Computed values

Formula, Symmetry, Case, Method, Remark, Result, lab value
rutile MnF2, P42/mnm, -, r2SCAN+D3, D3 may have made this false, unit-cell edge length a 4.851 angstrom; unit-cell parameter c 3.287 angstrom, "a = 4.87, c = 3.3 Å (rutile)"
fluorite-type TbO2, -, 4f electrons in the valence, revPBE, -, unit-cell edge length a 5.354 angstrom, a = 5.22 Å (diffraction)
beta-CdTeO3, Pnma, -, r2SCANh, -, calculated E_g 3.79 eV, CdTeO3 (phase not stated): band gap 3.9 eV (direct)
VMoO5, "P4/n, #85", -, r2SCAN+D3, D3 may have made this false, calculated direct gap E_g^dir 1.25 eV, "optical gap 0.9 eV (direct allowed plot, lower of two edges, photoacoustic spectroscopy)"
NaCl-type SrO, -, -, r²SCAN, -, static dielectric constant κ 17.0, "static permittivity 13.3 (273 K, at 2 MHz)"
β-LiAl, Fd-3m, -, HSE06+D3, -, unit-cell edge length a 6.187 angstrom, a = 6.36 Å (B32 (NaTl type))
YFe3, R-3m, -, GGA-PBEsol, -, V/N 14.2 Å3/atom, -
fluorite-type SrCl2, Fm-3m, -, HSE, -, highest Γ-point phonon frequency including LO-TO splitting 224 1/cm; LO phonon frequency at Γ 224 1/cm, zone-centre LO phonon 243 cm⁻¹ (fluorite)
C14 TaMn2, -, -, r²SCAN, -, spin magnetic moment μ_S on the tantalum atom 0.01 μB; spin magnetic moment μ_S on the manganese atom 2.76 μB, -
NbSe3, P21/m, -, "MS2, Reuss's bound, as under hydrostatic pressure", -, B_0 18 GPa, -
CaFe2O4-type SrIn2O4, -, -, optB88-vdW, -, calculated E_g 1.90 eV, band gap 3.6 eV (tunnel structure)
C15 HfCo2, Fd-3m, -, r²SCAN, -, spin magnetic moment μ_S on the hafnium atom 0.28 μB; spin magnetic moment μ_S on the cobalt atom 1.34 μB, -
alpha-GeSe, Pnma, -, DFT-LDA, -, unit-cell edge length a 10.594 angstrom; length of lattice vector b 3.823 angstrom; unit-cell parameter c 4.222 angstrom, "a = 4.44, b = 3.86, c = 10.81 Å (orthorhombic layered, on the paper's own axes)"
CeNiC2, "Amm2, #38", -, HSE, -, magnetic moment per atom 0.30 Bohr magnetons per atom, -
Pb4Ga4GeS12, P-421c, -, "r2SCAN, corrected for spin-orbit coupling", -, calculated E_g 2.40 eV, band gap 2.28 eV (optical absorption edge)
Fe2(SeO3)3, P63/m, -, r2SCAN+D3, D3 may have made this false, spin magnetic moment μ_S on the iron atom 3.83 μB, -